hexagonal perovskite BaLa4Ti4O15: theory against experiment

Band gap: measured: 3.85 eV (powder, diffuse reflectance onset) | calculated: r²SCAN 3.12 eV; HSE 4.23 eV
Static dielectric constant: measured: 44.4 (ceramic, microwave frequency, 98.4% dense) | calculated: r²SCAN 84.7